DFT results

Calculations on the $\mathrm{Ir_{Sr}}$ defect in tetragonal SrTiO$_3$ [#140] (1 out of 8) with HSE yield a unit-cell parameter a of 5.498 Å, a cell parameter along the c axis of 7.731 Å, a doped-site bond distance d$_{avg}$, averaged over the 12 nearest neighbours of 2.741 Å and a ΔV$_{atom}$/V$_{atom}$ of -1.029 %.
With DFT-LDA, we obtain for the $\mathrm{Mn_{Cd}}$ defect (site 4 of 5) in triclinic Cd$_5$HgTe$_6$ [#1] (1 out of 10) a calculated electronic gap between occupied and empty levels of 0.192 eV.
Calculations on a (010)-oriented film of CdNiF$_4$ (film thickness ca. 10 Å, Miller indices {110} in the underlying tetragonal lattice, Cl substitution at the outermost F positions) with GGA-PBEsol yield an IP of 5.9 eV.
With r²SCAN, we obtain for the (001) surface of orthorhombic Fe$_3$N$_2$ [#62] (t$_{film}$ = 22.0 Å) a vacuum work function of 4.5 eV.
With HSE, we obtain for tetragonal Zr$_3$Ir [#121] (remark: doubtful: it includes the strain energy of another functional's geometry) a formation energy per atom of -0.6 eV per atom.
With SevenNet-l3i5 (machine-learned potential), we obtain for the $\mathrm{V_{O}}^{0}$ defect (site 1 of 4) in monoclinic La$_5$Sn$_2$O$_{12}$ [#12] (38 atoms per supercell, pure elements as reference) a formation energy E$_f$ of 1.1 eV.
With r²SCAN, we obtain for the $\mathrm{La_{Sr}}$ defect (15-fold site) in triclinic Sr$_3$PtSn$_3$ [#2] (1 out of 12) a unit-cell parameter a of 4.836 Å, a cell parameter along the b axis of 6.361 Å, a cell parameter along the c axis of 15.06 Å, a doped-site bond distance d$_{avg}$, averaged over the 15 nearest neighbours of 3.621 Å and a ΔV$_{atom}$/V$_{atom}$ of -0.523 %.
Calculations on the $\mathrm{Sb_{S}}$ defect (site 3 of 3) in trigonal MgCdSSe [#156] (1 out of 9) with GGA-PBEsol yield a total spin moment m$_s$ of the cell of 1 μB and a largest local spin magnetic moment μ$_{spin}$ of 0.284 μB.
Calculations on the $\mathrm{P_{Cu}}$ defect (site 2 of 2) in famatinite-type Cu$_3$AsSe$_4$ (1 out of 12) with HSE yield a substitutional energy of 2.8 eV.
Calculations on a 2D form of rhombohedral ScBr$_3$ [#148] (1 ML) with HSE06+D3 yield an IP of 8.1 eV.
With r²SCAN, we obtain for the $\mathrm{Y_{Ca}}$ defect in orthorhombic CaAgGe$_2$ [#62] (1 out of 8) a unit-cell parameter a of 6.946 Å, a cell parameter along the b axis of 4.368 Å, a cell parameter along the c axis of 11.16 Å, a doped-site bond distance d$_{avg}$, averaged over the 14 nearest neighbours of 3.312 Å and a ΔV$_{atom}$/V$_{atom}$ of -0.873 %.
With r²SCAN, we obtain for the $\mathrm{Ti_{Ta}}$ defect in tetragonal TaMo$_3$ [#129] (1 out of 8) a substitutional energy of -0.1 eV.
Calculations on Cs3KNa2P3H3 [R3] with r²SCAN yield a formation energy per atom of -0.4 eV per atom.
Calculations on the $\mathrm{Se_{Zr}}^{0}$ defect in WC-type ZrSe (54 atoms per supercell) with GFN1-xTB (tight binding) (remark: doubtful) yield an electronic density of states near the Fermi level (within about 0.4 eV) of 2.804 states/eV per atom.
Calculations on the (110) surface of tetragonal Hf$_3$RuZn$_2$ [#123] (t$_{film}$ = 6.9 Å) with HSE yield an electronic density of states near the Fermi level (within about 0.2 eV) of 0.832 states/eV per atom.
With HSE, we obtain for monoclinic NbV$_2$Cr [#12] a volume of 14 A^3/atom.
With r²SCAN, we obtain for hexagonal Ba$_2$Au$_2$SnAs [#187] a formation energy per atom of -0.9 eV per atom.
Calculations on I substituting for Br (site 1 of 2) in Tl2PdFBr3 [Amm2] (1 in 12) with r2SCAN+rVV10 yield a calculated widest gap in the density of states around E$_F$ of 0.994 eV and a calculated electronic gap between occupied and empty levels of 0.818 eV.
Calculations on the (100) surface of tetragonal NaHgPS$_4$ [#82] (t$_{film}$ = 9.5 Å) with GGA-PBEsol (remark: doubtful: the cells may differ in a second way, such as a distortion that only some of them made, so their differences needn't come from the stated change) yield an IP of 5.7 eV.
With r2SCAN+D3(BJ), we obtain for monoclinic HfTi$_2$Te$_4$Se$_2$ [#15] a volume of 27 A^3/atom.
Calculations on the (110) surface of BaI2O6 [C2/c] (12.3 Å film) with HLE16 yield an IP of 8.3 eV.
With GW (G0W0 from HSE06), we obtain for orthorhombic CuGeO$_3$ (remark: not the ground state) a calculated widest gap in the density of states around E$_F$ of 4.268 eV and a calculated electronic gap between occupied and empty levels of 4.268 eV. As measured, it has an optical gap of 3.5 eV (roughly, at an unstated temperature, from the absorption edge).
Calculations on monoclinic Pb$_4$SnS$_5$ [#12] with HSE yield a calculated direct band gap of 0.578 eV.
With r2SCAN+D3(BJ)-ATM, we obtain for Pd2GeO6 [C2/m] a volume of 11 A^3/atom.
With SevenNet-l3i5 (machine-learned potential), we obtain for ScAg3As2O8 [C2/m] a formation energy per atom of -1.3 eV per atom.
With SOGGA, we obtain for the $\mathrm{Ga_{In}}$ defect (next to 4 Au and 2 Ni) in triclinic NiAu$_5$In$_4$ [#2] (1 out of 12) an electronic density of states near the Fermi level (within about 0.4 eV) of 0.401 states/eV per atom.
With SevenNet-l3i5 (machine-learned potential), we obtain for TlHgInBrCl5 [P1] a shear modulus (VRH average) of 4.45 GPa, a Young's modulus E in the Hill approximation of 11.80 GPa, a Γ-point frequency of the computational cell's topmost phonon branch of 254.2 cm^-1, a formation energy referenced to the P312 phases of TlHgInCl$_6$ and TlHgInBr$_6$ of -3.683 meV atom⁻¹, a ν$_{VRH}$ of 0.325 and a longitudinal wave velocity of the polycrystalline aggregate of 1.999 km s⁻¹.
Calculations on orthorhombic HfTiSi$_2$O$_8$ [#44] with SevenNet-0 (machine-learned potential) yield a formation energy per atom of -2.9 eV per atom.
Calculations on the $\mathrm{V_{Os}}^{0}$ defect (12-fold site) in C14 YbOs$_2$ (36-atom simulation cell, Yb-rich chemical potentials) with r²SCAN yield a formation energy E$_f$ of 1.6 eV.
With HISS, we obtain for a (10$\bar{1}$1)-oriented film of Ba$_2$Sr$_7$ (approx. thickness: 10 Å, orientation: {811} (parent cubic basis)) (remark: doubtful: this k-mesh is coarse for a metal) a vacuum work function of 2.5 eV.
Calculations on a neutral Al vacancy in In2AlN3 [P63mc] (48-atom cell) with HSE yield a calculated widest gap in the density of states around E$_F$ of 1.251 eV, a calculated electronic gap between occupied and empty levels of 1.251 eV, a total spin moment m$_s$ of the cell of 3 μB and a largest local spin magnetic moment μ$_{spin}$ of 0.587 μB.
Calculations on the $\mathrm{Cd_{Al}}$ defect (site 3 of 3) in tetragonal NbIr$_4$Al$_5$ [#123] (1 out of 20) with HSE yield an electronic density of states near the Fermi level (within about 0.4 eV) of 0.162 states/eV per atom.